First-principles data

DFT (PBE) gives β-Cu2P2O7(110) surface (slab thickness = 10.4 Å) (remark: doubtful: the gap is so narrow that the bands may be crossed or inverted) a theoretical energy gap of 0.1 eV.

r2SCAN+rVV10 predicts that Al5InGa2P6As2 (P1) has a theoretical energy gap of 1.8 eV.

hybrid DFT (HSE06) gives Ag1 K1 O2 (P21/c) a theoretical energy gap of 2.0 eV.

DFT (r2SCAN) gives Fe1 Li2 Mn1 O8 V2 (C2/m) a theoretical energy gap of 0.6 eV.

DFT (PBE) predicts that a freestanding sheet of Nb1 S6 W2 (Cm) (number of layers: 2) has a theoretical energy gap of 0.0 eV.

PBE0@PBE gives Mg2SnO4 (Pbam) a theoretical energy gap of 5.3 eV.

hybrid DFT (HSE06) predicts that Ba2 O9 Sn3 Sr1 (P-3m1) has a theoretical energy gap of 2.6 eV.

DFT (PBEsol) predicts that the (11-20) surface of wurtzite AlN (P63mc) (7.8 Å film) has a theoretical energy gap of 2.7 eV. When bulk AlN (wurtzite, P63mc) is measured, the band gap is 6.2 eV (298 K).

mBJ predicts that ordered Hg0.6Zn0.2Cd0.2Se0.2Te0.8 (Cm) has a theoretical energy gap of 0.6 eV.

HSEsol gives ordered Hg0.5Zn0.5S(11-20) surface (P3m1) (slab thickness = 3.9 Å) a theoretical energy gap of 3.2 eV.

HSE03 gives B2 N1 P1 (Cm) a theoretical energy gap of 2.6 eV.

HSE06@PBE gives a sheet of alpha-GeSe (Pnma) (2 layers) a theoretical energy gap of 1.5 eV. When GeSe (Pnma) is measured, the band gap is 1.26 eV (nanostructure, 4 layers, diffuse reflectance).

rev-vdW-DF2 gives a freestanding sheet of Ge1 Sb2 Se2 Te2 (R3m) (number of layers: 2) (remark: doubtful: the gap is so narrow that the bands may be crossed or inverted) a theoretical energy gap of 0.0 eV.

DFT (PBE) predicts that Cu3 Pt2(10-11) surface (R-3m) (slab thickness = 4.6 Å) has a theoretical energy gap of 0.0 eV.

HSE06@PBE predicts that the (001) surface of K4NaCl5 (I4/m) (6.1 Å film) has a theoretical energy gap of 6.2 eV.

DFT (PBE) predicts that Hf1 S4 Sn1(110) surface (Imma) (slab thickness = 10.3 Å) has a theoretical energy gap of 1.1 eV.